Simulation summary

Cu3Au2 (I4/mmm) / r²SCAN / density: 13.94 g/cm^3 / E_hull (compound itself excluded from the hull): 24 meV atom⁻¹ / cohesive energy: 3.71 eV/atom / DOS at the Fermi level: 0.29 per eV per atom
(201)-oriented Zr3Si surface (P42/n) / PBEsol / work function: 3.5 eV
Mg3WN4 (Pmn21) / r²SCAN (on a learned potential's structures, which DFT didn't relax again where its forces were small, with any size correction from that potential's own relaxations) / interstitial Cu migration barrier along the lowest-energy path: 0.618 eV
ZnInGaS4 (I-4) / r²SCAN / formation energy per atom: -0.9 eV/atom
(0001)-oriented CsSmO2 surface (P63/mmc) / r²SCAN (remark: may be polar) / surface energy per unit area: 1.6 J/m^2
ScCu6Si2 (P4/mmm) / r²SCAN / density: 6.75 g/cm^3 / E_hull (compound itself excluded from the hull): 39 meV atom⁻¹ / cohesive energy: 4.34 eV/atom / DOS at the Fermi level: 0.33 per eV per atom
Y11Al20MoO48 (F222) / r²SCAN / volume: 11 A^3/atom
AgAlO2 (P63/mmc) / HSE06 / volume: 11 A^3/atom; vs measured: volume = 11.09 Å³/atom (diffraction)